DFT results

Within r2SCAN, monoclinic ordered Sn0.5Ge0.5Te in C2/m, no. 12 (+0.75% isotropic strain within the (100) plane) is found to have an energy relative to the unstrained cell of 0.660 meV/atom and a mean in-plane stress, positive in tension of 0.464 GPa.
Within r2SCAN, trigonal Ge5Si in P-3m1, no. 164 (-2% isotropic strain within the (0001) plane) is found to have a lattice constant a of 3.884 Å, a lattice constant c of 19.75 Å, a density of 5.036 g/cm³, a mean distance to the nearest neighbour of 2.398 Å, a shortest distance from Si to its first shell of neighbours of 2.384 Å and a longest distance from Si to its first shell of neighbours of 2.404 Å.
Within PET-OMAD-S (machine-learned potential), tetragonal AgInSe2 in P4/nmm, no. 129 (+1.5% isotropic strain within the (001) plane) is found to have a volume of 22.2 Å³/atom. In experiments on unstrained AgInSe2 (I-42d), the volume is 27.27 Å³/atom (diffraction).
Within r2SCAN, SnGeSeTe in P4/mmm is found to have a lattice constant a of 4.226 Å, a lattice constant c of 6.073 Å, a density of 6.093 g/cm³ and a mean distance to the nearest neighbour of 2.988 Å.
rhombohedral CdPbSSe in R3m, no. 160 was studied in PBE, where its hole mass (harmonic mean over directions) equals 0.478 m_e.
Within PBE, otavite (CdCO3) (-0.75% isotropic strain within the (10-10) plane) is found to have an energy relative to the unstrained cell of 0.650 meV/atom and a mean in-plane stress, positive in tension of -0.925 GPa.
Within PBEsol, cubic MnPtAgAl in F-43m, no. 216 is found to have an energy of formation of -0.31 eV/atom.
trigonal ordered Hg0.5Zn0.5Te in P3m1, no. 156 (uniaxial strain ε = +0.5% along [0001]) was studied in PBE0, where its calculated smallest direct gap equals 1.457 eV.
Within PBE, HfSe2 in Pa-3 (at 2 GPa) (remark: doubtful: it includes the strain energy of another functional's geometry) is found to have an enthalpy relative to the octahedral (1T) structure of 290.6 meV/atom.
Within SevenNet-l3i5 (machine-learned potential), tetragonal KYIrO4 in I4mm, no. 107 is found to have a lowest optical phonon at the zone centre (negative if imaginary) of -96.80 cm⁻¹.
SrLaInO4 in I4mm was studied in PBEsol, where its volume equals 15.1 Å³/atom.
Within PBEsol, trigonal ordered Sn0.375Ge0.375Si0.25 in P3m1, no. 156 (+0.5% isotropic strain within the (11-20) plane) is found to have a density of states within about 0.2 eV of the Fermi level of 0.078 states/eV per atom, an energy relative to the unstrained cell of 0.443 meV/atom and a mean in-plane stress, positive in tension of 0.620 GPa.
tetragonal TaAl in P4/mmm, no. 123 (uniaxial strain ε = +2% along [001]) was studied in PBE (remark: without LO-TO splitting), where its top optical phonon equals 276 cm-1.
Within r2SCAN, wurtz-stannite Li2CdSnS4 (+3% isotropic strain within the (010) plane) is found to have a volume of 23.5 Å³/atom. Experiment gives unstrained Li2CdSnS4 (Pmn21) a volume of 22.48 Å³/atom (296 K, diffraction).
trigonal ordered Ga0.125Al0.875N in P3m1, no. 156 was studied in CHGNet 0.3.0 (machine-learned potential), where its volume equals 10.7 Å³/atom.
rhombohedral CuNiTi2O6 in R3, no. 146 was studied in PET-OMat-S (machine-learned potential) (remark: without LO-TO splitting), where its top optical phonon equals 651 cm-1.
Within r2SCAN, rhombohedral ordered W0.5Mo0.5N in R3, no. 146 (+2.4% isotropic strain within the (11-20) plane) is found to have a calculated band gap of 0.00 eV.
trigonal ordered Sb2Se0.5S0.5 in P-3m1, no. 164 (keeping the Bi4SeS lattice) was studied in LDA (remark: doubtful), where its density of states within about 0.4 eV of the Fermi level equals 0.469 states/eV per atom.
hexagonal SiO2 in P6322, no. 182 was studied in LAK, where its volume equals 15.5 Å³/atom. Experimentally, SiO2 (P3221) has a volume of 12.55 Å³/atom (diffraction).
monoclinic CrMoN2 in Cm, no. 8 was studied in PBE (remark: doubtful: it includes the strain energy of another functional's geometry), where its energy of formation equals -0.10 eV/atom.
Within PBEsol, TiTaCN in R3m is found to have an energy of formation of -1.24 eV/atom.
Within PBEsol, rhombohedral TiSiC2 in R3m, no. 160 (-2% isotropic strain within the (0001) plane) is found to have a static permittivity of 20.3.
Within MS2, cubic Ti3AlB in Pm-3m, no. 221 ([110] axis strained by -3.6%, remaining dimensions unchanged) is found to have a density of states within about 0.2 eV of the Fermi level of 0.551 states/eV per atom.
rhombohedral ordered Ge2.5Si0.5N4 in R-3m, no. 166 was studied in PBEsol, where its mean electron mass equals 0.40 m_e.